First-principles data

TiMoAl6 in P4/mmm, +2% uniaxial strain along [001] by MACE-MPA-0 (machine-learned potential) -> volume 15.2 Å³ per atom
BaPbTi2O6 in Imm2, no. 44, -1.5% (001) biaxial strain by PET-MAD-S 1.6 (machine-learned potential) -> volume 12.5 Å³ per atom
KLaSn2O6 in P4/mmm, no. 123, [001] axis strained uniaxially by +2% by DFT (PBEsol) -> volume 13.6 Å³ per atom
Y3Pd4 in R-3, no. 148 by r2SCAN meta-GGA -> volume 20.6 Å³ per atom
Pd2Ni2AuIn5 in Pm, no. 6, +2% (001) biaxial strain by PET-MAD-S 1.6 (machine-learned potential) -> volume 18.9 Å³ per atom
TiWAl2 in P4/mmm, no. 123 by r²SCAN+rVV10 -> volume 15.5 Å³ per atom
aluminum nitride in P63/mmc, no. 194, [11-20] axis strained uniaxially by +1.5% by DFT (PBE) -> volume 8.7 Å³ per atom [expt.: unstrained AlN (P63mc): volume 10.43 Å³/atom (diffraction)]
CsCl-type LaZn by PET-OMAD-S (machine-learned potential) -> volume 24.9 Å³ per atom [expt.: volume 26.37 Å³/atom (diffraction)]
Cu3Au-type MnNi3 by DFT (PBEsol) -> volume 10.8 Å³ per atom [expt.: volume 11.60 Å³/atom (diffraction)]
ScGaAl2N4 in Pm, no. 6, +1.6% (001) biaxial strain by PET-MAD-S 1.6 (machine-learned potential) -> volume 11.8 Å³ per atom
SnSi2Ge3 in P3m1, no. 156, -2.4% (11-20) biaxial strain by DFT (PBE) -> volume 23.7 Å³ per atom
alpha-titanium in P63/mmc, no. 194, +1% (0001) biaxial strain by DFT (PBE) -> volume 17.6 Å³ per atom [expt.: unstrained Ti (P63/mmc): volume 17.66 Å³/atom (diffraction)]
indium(III) nitride by r²SCAN+rVV10 -> volume 15.5 Å³ per atom [expt.: volume 15.39 Å³/atom (diffraction)]
YbZrS2F2 in P4mm, no. 99 by DFT (PBEsol) -> volume 14.3 Å³ per atom
MnFe2Co4Ni5 in Pmmm, no. 47, external pressure of 8 GPa by r²SCAN+rVV10 (remark: doubtful) -> volume 10.5 Å³ per atom
BaTaO3 in Pm-3m by DFT (PBEsol) -> volume 13.6 Å³ per atom
Y2ScInN4 in I4/mmm by r2SCAN meta-GGA -> volume 13.5 Å³ per atom
GeSi3O8 in Pmmm, no. 47, [001] axis strained uniaxially by -0.5% by DFT (PBEsol) -> volume 8.2 Å³ per atom
Ti4H5 in P-42m, no. 111, +3% (001) biaxial strain by DFT (PBEsol) -> volume 9.0 Å³ per atom
B2 TiZn in Pm-3m, no. 221 by WC -> volume 14.9 Å³ per atom
Nd3CoGaSe7 in P63, no. 173 by DFT (PBE) -> volume 24.8 Å³ per atom
ScIrSi3 in I4mm, no. 107, [110] axis strained uniaxially by +1.5% by PET-OMat-S (machine-learned potential) -> volume 16.5 Å³ per atom
AlB3N2As2 in P3m1, no. 156 by GFN1-xTB (tight binding) -> volume 11.3 Å³ per atom
HoCr2SiC in Cmcm, no. 63 by DFT (PBE) -> volume 13.9 Å³ per atom
vanadium dioxide in Fm-3m, no. 225, external pressure of 6 GPa by optB88-vdW -> volume 8.7 Å³ per atom [expt.: VO2 (P21/c) at ambient pressure: volume 9.84 Å³/atom (diffraction)]
Mg2SnGeO6 in R3, no. 146, -1% (11-20) biaxial strain by PBE+D3(BJ) -> volume 10.6 Å³ per atom
HfZrRe2Si2 in Amm2, no. 38 by optB86b-vdW -> volume 15.9 Å³ per atom
TaReS4 in P-6m2, no. 187, external pressure of 1 GPa by r²SCAN+rVV10 -> volume 18.3 Å³ per atom
ZrCr2MoN4 in P3m1 by DFT (PBEsol) (remark: not the ground state) -> volume 9.6 Å³ per atom
rock salt zirconium monocarbide by revPBE -> volume 13.2 Å³ per atom [expt.: volume 12.98 Å³/atom (298 K, diffraction)]
R-manganese dioxide, +3% (001) biaxial strain by DFT (PBE) -> volume 10.4 Å³ per atom [expt.: unstrained MnO2 (Pnma): volume 9.87 Å³/atom (diffraction)]
MgHg4SSe4 in Imm2, no. 44 by PBE+D3(BJ) (remark: doubtful: the cell isn't fully relaxed) -> volume 28.3 Å³ per atom